Calculations on ordered Ge₀.₅Sn₂.₅N₄ (F4̄3m, #216) (-3% [001] uniaxial strain) with HSE06@PBE yield a computed band gap of 1.49 eV.

With HSE06@PBE, we obtain for BN (Fmm2, #42) ((010) biaxial strain, ε∥ = +1.5%, ε⊥ = 0) a computed band gap of 4.56 eV. In the lab, unstrained BN (hexagonal, P63/mmc) shows a band gap of 5.8 eV (direct).

With PBE, we obtain for PbF₂ (Fm3̄m, #225) a computed band gap of 4.42 eV. Measurements on PbF2 (Fm-3m) find a band gap of 5.84 eV (298 K, reflectance).

With optB88-vdW, we obtain for Ni₄YB (P6/mmm, #191) a computed band gap of 0.00 eV. In the lab, it shows a band gap of 0 eV (a metal, no gap).

Calculations on 4H-ZnS (P63mc) (started as P63mc (form 2)) with optB88-vdW yield a computed band gap of 2.39 eV. As measured, it has a band gap of 3.85 eV (4H).

With r2SCAN+rVV10, we obtain for PtNiGeSi (P4mm) (+4.5% biaxial strain in the (010) plane) a computed band gap of 0.00 eV.

Calculations on gamma-brass (Zn₈Cu₅) ((001) biaxial strain, ε∥ = +1%, ε⊥ = 0) with PBE yield a computed band gap of 0.00 eV. When unstrained Zn8Cu5 (I-43m) is measured, the band gap is 0 eV (metallic, no gap).

With PBE, we obtain for Pb₆SSe₂Te₃ (C2/m, #12) a computed band gap of 0.62 eV.

Calculations on MoNaO₂ (R3̄m, #166) with optB88-vdW+U yield a computed band gap of 0.00 eV.

Calculations on α-AlNaO₂ (biaxially strained by +1.2% in the (0001) plane) with PBEsol yield a computed band gap of 4.44 eV.

With LDA, we obtain for MgCdSe2 (R3m) a computed band gap of 1.36 eV.

Calculations on Sn2SSe (Amm2) with r2SCAN+rVV10 (remark: doubtful) yield a computed band gap of 0.48 eV.